NaGaTe2 (I4/mcm): theory against experiment

Lattice constant c: calculated: PBEsol 6.747 Å; HSE06 6.846 Å | measured: 6.88 Å
Lattice constant a: calculated: PBEsol 8.093 Å; HSE06 8.23 Å | measured: 8.22 Å